DFT results

Q: What does LDA give for CoHf2NiSi2 (R3m)?
A: The density of states within about 0.4 eV of the Fermi energy is 1.057 states/eV per atom and the largest local magnetic moment (spin contribution) is 0.002 μ_B.

Q: What does PBEsol give for Ca5PdAu4 (P4/mmm)?
A: The mean atomic volume is 22.3 Å^3/atom.

Q: What does PBEsol give for a neutral O interstitial in LaCu4P3 (P4/mmm) (32-atom cell)?
A: The density of states within about 0.4 eV of the Fermi energy is 0.331 states/eV per atom.

Q: What does PBEsol give for Bi2Li3Tb(10-10) (P-3m1) (8.0 Å slab)?
A: The net spin moment is 0.98 μB/atom.

Task: estimate the r2SCAN result for B6Nb2Y (P6/mmm).
Answer: density of states within about 0.2 eV of the Fermi energy 0.226 states/eV per atom

Task: estimate the HSE06 result for the (110) surface of TiPdZn2 (F-43m) (8.6 Å film) (remark: doubtful: it includes the strain energy of another functional's geometry).
Answer: E_surf 1.59 J/m^2

Q: What does PBEsol give for Hg2Rh (P4/mmm)?
A: The density of states within about 0.4 eV of the Fermi energy is 0.415 states/eV per atom.

Task: estimate the SOGGA11 result for the neutral Cu vacancy (VCu) (site 2 of 5) in AlCu7Y2 (P-4m2) (40-site supercell).
Answer: density of states within about 0.4 eV of the Fermi energy 0.529 states/eV per atom

Task: estimate the r2SCAN result for a neutral Zn vacancy in Pd8Zn2As (Immm) (33-atom cell).
Answer: density of states within about 0.4 eV of the Fermi energy 0.528 states/eV per atom

Task: estimate the r2SCAN+rVV10 result for the (11-20) surface of Ni3AuInBi (P3m1) (6.6 Å film).
Answer: E_vac − E_F 4.54 eV

Task: estimate the r2SCAN result for neutral interstitial La (La(i)) in Ir4La3P4 (Immm) (33-atom supercell, elemental reference states).
Answer: formation energy E_f 4.37 eV

Q: What does HSE06 give for alpha-VIr (Cmmm)?
A: The mean atomic volume is 13.4 Å^3/atom.
As measured, VIr (Cmmm) has a volume of 13.67 Å³/atom (diffraction).

Q: What does HSE06+D3 give for Mo2O8Zr (P-3m1) (remark: doubtful: two programs disagree under rev-vdW-DF2)?
A: The C11 is 116.7 GPa, the C12 is 55.81 GPa and the C44 is 15.64 GPa.

Q: What does LDA give for CoMg4(001) (C2/c) (7.8 Å slab)?
A: The density of states within about 0.2 eV of the Fermi energy is 0.624 states/eV per atom, the spin polarization near the Fermi level is -5.58 % and the largest local magnetic moment (spin contribution) is 0.774 μ_B.

Q: What does r2SCAN give for Cu6Ni5 (C2/m)?
A: The formation energy is 0.05 eV atom⁻¹.

Task: estimate the SevenNet-0 (machine-learned potential) result for a neutral Sr-on-Sn antisite (site 3 of 3) in SrNb6Sn6 (P6/mmm) (26-atom cell, from the pure elements).
Answer: formation energy E_f 1.40 eV